Computed values

Crystal; Symmetry; Case; Method; Remark; Result; expt.
La3GaH (lanthanum gallium hydride); Pm-3m, #221; -; GGA-PBEsol; -; cell volume per atom 23.6 Å^3/atom; -
TiAl2Si; I-4m2; -; r²SCAN; -; formation energy from the elements -0.42 eV per atom; -
CsPdTlAs2; Cmcm; -; r²SCAN+rVV10; -; "mass per unit volume 6.76 g/cm3; energy relative to competing phases 21 meV atom⁻¹; atomisation energy per atom 3.15 eV per atom"; -
Cs2Nb2OSe5; P2_1, #4; start: r²SCAN; G0W0 from r²SCAN; -; "smallest direct energy gap from single-shot GW with r²SCAN orbitals and eigenvalues 2.12 eV; energy difference between the lowest direct and fundamental quasiparticle gaps (G₀W₀, r²SCAN starting point) 0.14 eV"; -
Rb4Ba5W7O28; P-4; -; r²SCAN; -; formation energy from the elements -2.67 eV per atom; -
CaSO4; Cmcm; -; r²SCAN; -; "optical permittivity ε_opt 2.45; frequency of the softest optical mode at the Brillouin-zone center -51 1/cm; highest Γ-point phonon frequency including LO–TO splitting 1250 1/cm"; electronic permittivity 2.5 (anhydrite, polycrystal, at optical frequencies)
CaZn(SeCN)4; P-1, #2; -; r²SCAN; without LO-TO splitting; maximum zone-center phonon frequency (no LO-TO splitting) 2156 1/cm; -
ThTc2Si2; I4/mmm; -; r²SCAN; -; "logarithmic average phonon frequency ω_log in r2SCAN 12.7 meV; defect-free London length λ_L 58 nm; r2SCAN superconducting coherence length in the clean limit 65 nm; spread of SC gap Δ(k) over the FS, r2SCAN 69 %; λ⟨ω²⟩ (r2SCAN) 273 meV²"; -
ThBN; Cmcm, #63; -; r²SCAN; -; magnetic moment 0.00 Bohr magnetons per atom; -
ordered Na1.5Li1.5CrF6; Ia-3d, #230; -; r²SCAN+U; -; cell volume per atom 11.5 Å^3/atom; volume 11.71 Å³/atom (diffraction)
antiperovskite La3AlN; Pm-3m; -; r²SCAN; -; "logarithmic average phonon frequency ω_log in r2SCAN 13.5 meV; r2SCAN London penetration depth λ_L in the clean limit 71 nm; r2SCAN superconducting coherence length in the clean limit 3490 nm; λ⟨ω²⟩ (r2SCAN) 137 meV²"; -
UO3 (uranium oxide); Immm, #71; -; r²SCAN+D4; -; cell volume per atom 13.2 Å^3/atom; UO3 (Pm-3m): volume 18.06 Å³/atom (diffraction)
K3Sc(BO3)2; P-3m1, #164; -; HSE; -; calculated direct band gap 4.51 eV; -
Li2BeSbH; R3m, #160; -; HSE; -; magnetic moment 0.00 Bohr magnetons per atom; -
Mn5Se4S; R-3m; -; r²SCAN+rVV10; -; "mass per unit volume 5.42 g/cm3; energy relative to competing phases 30 meV atom⁻¹; atomisation energy per atom 4.05 eV per atom"; -
Zn2SeCl2; I-4m2; -; r²SCAN+D4; -; "mass per unit volume 3.97 g/cm3; energy relative to competing phases 19 meV atom⁻¹"; -
LiGeBr3; R-3, #148; gap: G0W0, wavelength: 589, thickness: 500; G0W0 from r²SCAN; -; calculated target G0W0 bandgap for the scissors-shifted spectrum 4.60 eV; -
LiMgGaTeO6; R3; -; r²SCAN; -; electron effective mass 0.45 mₑ; -
CsP4O6Cl; P6/mmm, #191; -; r²SCAN+rVV10; -; magnetic moment 0.00 Bohr magnetons per atom; -
PtI2 (platinum iodide); P2_1/c, #14; temperature: 300, doping: 18; scattering in proportion to the density of states in r²SCAN; -; "Seebeck coefficient at room temperature and an electron concentration of 10¹⁸ cm⁻³ with a scattering rate proportional to the density of states -424 μV K⁻¹; Seebeck coefficient α (p-type, carrier concentration 10¹⁸/cm³, 300 K, τ(E) ∝ 1/DOS(E)) 530 μV K⁻¹"; -
Heusler LuAu2In; -; -; r²SCAN; -; "phonon-limited resistivity at room temperature along the most conductive direction (r2SCAN) 17.50 uOhm cm; r2SCAN electrical resistivity anisotropy ratio (max/min) 1; phonon contribution to the resistivity at 77 K (Ziman formula, r2SCAN meta-GGA) 4.04 uOhm cm; temperature coefficient of the phonon-limited resistivity at room temperature in r2SCAN 0.339 % per K; Drude mean free time of electrons at room temperature from the r2SCAN functional 6.0 fs; r2SCAN plasma frequency 6.80 eV"; -
Nb4TcSb (niobium technetium antimonide); P3m1, #156; -; r²SCAN; -; "logarithmic average phonon frequency ω_log in r2SCAN 14.0 meV; r2SCAN London penetration depth λ_L in the clean limit 79 nm; r2SCAN superconducting coherence length in the clean limit 138 nm; spread of SC gap Δ(k) over the FS, r2SCAN 39 %; λ⟨ω²⟩ (r2SCAN) 177 meV²"; -
intermetallic NbV2Al; P4_2/mmc, #131; -; the learned potential PET-OMATPES, at its own relaxed structure and not DFT's; -; "average atomic volume at the MLIP-relaxed geometry 15.29 Å^3/atom; ML-potential formation energy at its own relaxed geometry -0.128 eV per atom; MLIP E_hull (MLIP-relaxed structure) 95 meV atom⁻¹"; -
LiBaYTe3 (lithium barium yttrium telluride); Cmcm, #63; -; r²SCAN; -; calculated direct band gap 1.51 eV; -
Ta2WTe6 (tantalum tungsten telluride); P3m1, #156; -; rev-vdW-DF2; -; calculated VBM–CBM gap 0.00 eV; -
Rb2TeI2Cl4; C2/m, #12; -; r²SCAN; -; "mass per unit volume 3.51 g/cm3; energy relative to competing phases 13 meV atom⁻¹; atomisation energy per atom 2.55 eV per atom"; -
LiAs3O4Cl2; P1, #1; -; r²SCAN+rVV10; -; calculated direct band gap 3.60 eV; -
SrCuPF; P4/nmm, #129; -; r²SCAN, from the Fermi surface; -; direction-averaged plasma frequency 3.56 eV; -
PdPtP4; P21/c; -; r²SCAN; -; optical permittivity ε_opt 21.75; -
NaLi2Sb (sodium lithium antimonide); Fm-3m, #225; -; r²SCAN, of the electrons alone, at long wavelengths; -; "refractive index 2.785; Δn 0.000"; -
Li2MoF4; C2/m; -; r²SCAN+U; -; cell volume per atom 14.5 Å^3/atom; -
Co3Ge7 (cobalt germanide); Im-3m, #229; -; r²SCAN; -; magnetic moment 0.00 Bohr magnetons per atom; -